Task: estimate the PBE result for Nb1 S1 Se3 W1 (space group P3m1).
Answer: density of states N(E) averaged over approximately EF ± 0.2 eV 0.451 states/eV per atom

Task: estimate the PBEsol result for a 2D sheet of Br2 Co1 O2 Ti1 (uniaxially strained in-plane by -1%, normal to a shortest lattice vector).
Answer: in-plane lateral strain 0.309 %

In the lab, ZnTe (F-43m) shows a volume of 28.22 Å³/atom (diffraction).
Q: What does PET-OMAD-S (machine-learned potential) give for ZnTe (zinc telluride)?
A: The average volume per atom is 28.0 Å³/atom.

Q: What does PBEsol give for Al1 B1 N2 (space group P-4m2) ((100)-plane biaxial strain: -2%) (remark: doubtful)?
A: The direction-averaged hole mass mh (harmonic mean) is 0.743 m₀.

Q: What does PBEsol give for Al1 Ga2 N3 (space group P3m1)?
A: The lowest Γ-point phonon frequency excluding acoustic modes (imaginary reported as negative) is 121.5 cm-1, the orientationally averaged electronic relative permittivity εr,∞ is 5.403, the static refractive index n(0) averaged over directions is 2.325 and the extraordinary minus ordinary refractive index is -0.006.

Task: estimate the PBEsol result for a 2D sheet of Ga1 In1 S2 (biaxial in-plane strain ε = -1%).
Answer: electron effective mass 0.22 m₀

Q: What does rSCAN give for Si2 Ti1 W1 (space group Pmc21) (+2% axial strain in the [001] direction)?
A: The density of states N(E) averaged over approximately EF ± 0.2 eV is 0.691 states/eV per atom.

Task: estimate the PBE result for Mo1 N2 Ta1 (space group Pmm2) (same cell size and shape as TaNbN2).
Answer: mean NN distance 2.225 Å and average Mo-site bond length (6 nearest neighbors) 2.248 Å

In experiments on unstrained BaZrO3 (cubic perovskite, Pm-3m), the smallest direct gap is 4.89 eV (UV-visible transmittance).
Q: What does LAK give for cubic BaZrO3 (space group Pm-3m) (+1% uniaxial strain along [111])?
A: The calculated minimum vertical band gap is 4.083 eV.

When BeCl2 (α) is measured, the formation enthalpy is -490.4 kJ/mol (298 K).
Task: estimate the r²SCAN+D3(BJ) result for BeCl2 (beryllium chloride) (space group Fm-3m).
Answer: E_f -0.52 eV/atom

Task: estimate the PBE result for Co1 Ga5 Lu1 (space group P4/mmm) (-1% axial strain in the [001] direction).
Answer: average volume per atom 16.9 Å³/atom

Task: estimate the PBE+D3(BJ) result for S7 Se1 W4 (space group P3m1).
Answer: electron effective mass 0.55 m₀